First-principles data

Crystal	Symmetry	System	lab value	Method	Remark	Result
Cu2HfSSe2	P-1, triclinic	Xe_i^{0} defect, 24-atom cell, chemical potentials of the pure elements	-	r2SCAN+SOC	doubtful: it includes the strain energy of another functional's geometry	defect formation energy 6.25 eV
MoPd6Al	P4/mmm	Pb substituting for Mo, 1 in 4	-	r2SCAN meta-GGA	-	ΔE_sub -1.05 eV
CaZnAsCl	-	Te_Cl defect in a sheet, 1 of 8 replaced	-	DFT (PBEsol)	-	ΔE_sub 3.17 eV
Hf3Zr2CN4	C2/m	neutral N interstitial, 30-atom cell	-	HSE06 hybrid DFT	-	density of states N(E) averaged over approximately EF ± 0.4 eV 0.247 states/eV per atom
Au5Cu(010)	Amm2, orthorhombic	7.1 Å thick film	-	DFT (PBEsol)	-	work function Φ 5.02 eV
PbSnSe2	P4/nmm	(001) surface, 12.1 Å film	-	mBEEF	-	theoretical direct gap Eg,dir 0.744 eV
TiZn3	P63/mmc	(0001) surface, 6.4 Å film	-	r2SCAN meta-GGA	-	mean nearest-neighbour (NN) spacing 2.657 angstrom; slab thickness between the outermost nuclei 4.406 angstrom; shortest interatomic distance 2.612 angstrom
copper germanate	C2/m, monoclinic	-	-	DFT-LDA	not the ground state	electron effective mass m* 1.78 m0
AgSn5	Fmmm, orthorhombic	V_Sn^{0} defect (10-fold site), 24-site supercell	-	DFT (PBEsol)	-	density of states N(E) averaged over approximately EF ± 0.4 eV 0.483 states/eV per atom
zircon-type scandium arsenate(110)	I41/amd, tetragonal	4.8 Å thick film	-	DFT-LDA	-	theoretical direct gap Eg,dir 3.299 eV
CrSCl	P3m1	-	-	r2SCAN+rVV10	-	theoretical electronic band gap 1.87 eV
strontium orthostannate	P42/ncm, tetragonal	Y_Sr defect, 1 of 8 replaced	undoped Sr2SnO4 (Cmce): optical gap = 4.6 eV (roughly, at an unstated temperature, by optical absorption)	HSE06 hybrid DFT	-	theoretical largest Eg near the Fermi energy 3.779 eV; theoretical energy gap between occupied and unoccupied states 0.000 eV
wurtzite AlN	P63mc	Pt substituting for Al, 1 in 36	-	r2SCAN+rVV10	-	total magnetic moment per cell 3 μ_B; largest on-site spin moment 1.149 μ_B
Pd3S	Cmcm	(100) surface, 14.6 Å film	-	DFT (PBEsol)	-	density of states N(E) averaged over approximately EF ± 0.2 eV 0.461 states/eV per atom
NiTi	P21/m	(001) surface, 18.6 Å film	-	DFT (PBEsol)	-	γ_surf 1.95 J m⁻²
Ta3O7F	Cmmm	(010) surface, 5.3 Å film	-	DFT-LDA	-	electron affinity 3.80 eV
Pt4Ag2Se5S	Cm, monoclinic	-	-	DFT (PBEsol)	-	atomic volume 19.6 Å^3/atom
WCr5	P-1, triclinic	-	-	HISS+SOC	-	density of states N(E) averaged over approximately EF ± 0.4 eV 0.366 states/eV per atom
Sc2SnO2(100)	I4/mmm, tetragonal	5.3 Å thick film	-	r2SCAN meta-GGA	-	density of states N(E) averaged over approximately EF ± 0.2 eV 0.399 states/eV per atom
YSc4Hf	Amm2, orthorhombic	Ta_Y defect, 1 of 6 replaced	-	r2SCAN meta-GGA	-	density of states N(E) averaged over approximately EF ± 0.4 eV 1.394 states/eV per atom
ZrAu	P4/nmm, tetragonal	Pd_Au defect, 1 of 16 replaced	-	r2SCAN+SOC	-	density of states N(E) averaged over approximately EF ± 0.4 eV 0.524 states/eV per atom
Sc2NiZn3	R-3m, rhombohedral	Sc_Zn^{0} defect, 24-atom cell, chemical potentials of the pure elements	-	PET-OMat-S (machine-learned potential)	-	defect formation energy 0.70 eV
La2OS2	Cmc21	(010) surface, 15.3 Å film	-	DFT (PBEsol)	-	electron affinity 2.87 eV
PtAl4Si	R-3m	-	-	N12	doubtful: it includes the strain energy of another functional's geometry	ΔHf -0.39 eV/atom
Ti3TaGe2Si6	C222	neutral Si vacancy (14-fold site), 24-atom cell	-	HSE06 hybrid DFT	-	density of states N(E) averaged over approximately EF ± 0.4 eV 0.332 states/eV per atom
ZnInPS	R3m, rhombohedral	-	-	HSE06 hybrid DFT	-	theoretical largest Eg near the Fermi energy 1.697 eV; theoretical energy gap between occupied and unoccupied states 1.697 eV
FeCoPd2P2	P-4m2	Li substituting for Pd, 1 in 8	-	r2SCAN+SOC	-	density of states N(E) averaged over approximately EF ± 0.4 eV 0.504 states/eV per atom
InSb2S4F	-	As_Sb defect (5-fold site) in a sheet, 1 of 8 replaced	-	DFT (PBEsol)	doubtful	electron affinity 4.17 eV
GeSiO4	Cmmm, orthorhombic	P_O defect (next to 2 Ge and 1 Si), 1 of 32 replaced	-	HSE06 hybrid DFT	-	unit cell dimension a 6.183 angstrom; b 6.172 angstrom; c 2.781 angstrom; average nearest-neighbor distance at the 3-coordinate dopant site 2.108 angstrom; ΔV_atom/V_atom 4.159 %
ZrPt6Ag	P4/mmm, tetragonal	-	-	BEEF-vdW	-	ΔHf -0.53 eV/atom
SnGe13	R3m, rhombohedral	-	-	OFR2	-	theoretical energy gap between occupied and unoccupied states 0.000 eV
Sr2Ir2O7	Fd-3m, cubic	-	-	optB88-vdW	-	density of states N(E) averaged over approximately EF ± 0.4 eV 0.758 states/eV per atom; largest on-site spin moment 0.006 μ_B